First-principles data

HSE06 predicts that AgAuTe4 (P2/c) has a calculated energy gap of 0.08 eV. In experiments on AgAuTe4 (P2/c), the band gap is 0 eV (metallic, no gap).

PBEsol+DMFT at 600 K with J = 1.25 eV and a fixed double counting, paramagnetic predicts that Cs2Co2O5 (R-3m) (j: 1.25, double counting: fixed, kelvin: 600) has a maximum persistent local magnetic moment along one axis in the paramagnetic state (DMFT) of 2.4 μB and a largest DMFT instantaneous on-site magnetic moment (z component) of 2.68 μB.

r2SCAN's bands with HSE06's correction to the gap (without spin-orbit coupling) gives LiZrIrSn (F-43m) (temperature: 300, doping: 20) a calculated energy gap Eg of the underlying band structure (overlap taken as negative) of 2.18 eV.

r2SCAN+rVV10 gives CoSe (P63mc) a ΔEf of -0.25 eV/atom. Experimentally, CoSe (P63/mmc) has a formation enthalpy of -14.6 kcal/mol (298 K).

r2SCAN+rVV10 gives K4CuAlTe4 (I222) a ρ_calc of 3.66 g/cm3, a decomposition energy ΔEd (compound minus competing phases) of 12 meV atom⁻¹ and a cohesive energy of the solid of 3.13 eV/atom.

PBE gives CaMgP2S6 (P312) a ρ_calc of 1.97 g/cm3, a decomposition energy ΔEd (compound minus competing phases) of 23 meV atom⁻¹ and a cohesive energy of the solid of 3.77 eV/atom.

r2SCAN+rVV10 predicts that LiPt2NbS6 (P3m1) has a calculated energy gap of 0.00 eV.

HSE06 predicts that rosiaite-type SrSb2O6 has a net magnetization of 0.00 μB/atom.